* ScFe6Sn6 [P6/mmm], Bi substituting for Sn (site 3 of 3), 1 in 18: PBEsol+DMFT largest long-lived d-shell local moment in the paramagnetic state 1.520 Bohr magnetons, largest unscreened (instantaneous) d-shell local moment 2.166 Bohr magnetons
* LiLa₄Ti₃O₁₂ [P-1], neutral La-on-Ti antisite (site 2 of 3), 40-atom cell: HSE06 (remark: doubtful) net μ_spin per cell 1 Bohr magnetons
* Be₂Zn₂CdSSe₄ [Imm2]: HSE06 volume 21 Å3/atom
* Sc6GeSe2S3 [C2/m], neutral Se vacancy, 36-atom cell, from the pure elements: HSE06 (remark: doubtful: it includes the strain energy of another functional's geometry) E_form 3.9 eV
* Sr₂TaNbO₆ [P4/mmm], neutral Ta self-interstitial, 30-atom cell: PBEsol DOS within ~0.4 eV of EF 0.275 states/eV per atom
* Pb4Cd2O4Br3Cl [P1]: LDA (remark: doubtful: it includes the strain energy of another functional's geometry) formation energy from the elements -1.3 eV per atom
* Ag₂Au₂AsF [Fdd2]: PBEsol computed energy gap 0.0 eV
* Ta₃CrAl₂C₂ [P3m1]: PBEsol+DMFT largest long-lived d-shell local moment in the paramagnetic state 0.388 Bohr magnetons, largest unscreened (instantaneous) d-shell local moment 1.994 Bohr magnetons
* CoMnO₃ [R-3]: PBEsol+U maximum local spin moment 3.057 Bohr magnetons
* Ca₃Ir₂Ga [R-3c], neutral missing Ir atom, 24-atom cell, from the pure elements: TM (remark: doubtful: it includes the strain energy of another functional's geometry) E_form 0.9 eV
* MnO₂ [Pnnm]: TM DOS within ~0.4 eV of EF 0.124 states/eV per atom, maximum local spin moment 2.534 Bohr magnetons; vs measured: MnO2 (P42/mnm): ordered moment = 2.34 μB (for Mn)
* (100) Fe₃PtNi₂ surface [Cmmm], 5.4 Å film: PBEsol computed energy gap 0.0 eV
* Ag₈In [I4/mmm]: r²SCAN+D3(BJ)-ATM formation energy from the elements 0.0 eV per atom
* (110) Ti₄AuIn₃ surface [P4/mmm], 8.3 Å film: LDA (remark: doubtful: it includes the strain energy of another functional's geometry) γ_surf 1.7 J m⁻²
* RbHgTlCl₆ [P312], neutral Li interstitial defect, 27-atom cell: HSE06 computed largest spacing between adjacent energy levels near the Fermi level 2.632 eV, computed E_gap (HOMO-LUMO) 0.000 eV, maximum local spin moment 0.113 Bohr magnetons
* (110) Ta₃Nb₂W₅ surface [P2/m], 4.7 Å film: HSE06 (remark: doubtful: it includes the strain energy of another functional's geometry) γ_surf 3.4 J m⁻²
* (110) Rh₂PdZn₃ surface [P4/mmm], 8.4 Å film: SOGGA (remark: doubtful) DOS within ~0.2 eV of EF 0.572 states/eV per atom
* Ag5PdAl [P1]: r²SCAN average nearest-neighbor distance around Pd (CN = 12) 2.852 angstrom
* (100) W₅Mo₇ surface [C2/m], 13.3 Å film: PBEsol work function Φ 4.7 eV
* (11-20) LaRh₂CoGa₄ surface [R-3m], 10.4 Å film: PBEsol DOS within ~0.2 eV of EF 0.596 states/eV per atom
* Ge₇Si₅C₂ [R3m], neutral missing Ge atom (site 7 of 7), 42-atom cell, from the pure elements: LDA (remark: doubtful: it includes the strain energy of another functional's geometry) E_form 2.9 eV
* Ca₂MnO₄ [Cmce]: r²SCAN+rVV10 (remark: not the ground state) computed largest spacing between adjacent energy levels near the Fermi level 1.080 eV, computed E_gap (HOMO-LUMO) 1.080 eV
* (100) CaZnPtGe₂ surface [I-4m2], 6.2 Å film: r²SCAN work function Φ 4.0 eV
* Hf3Zr2SSe9 [Cm], sheet, 1 layer: optB88-vdW (remark: doubtful: it includes the strain energy of another functional's geometry) formation energy from the elements -1.4 eV per atom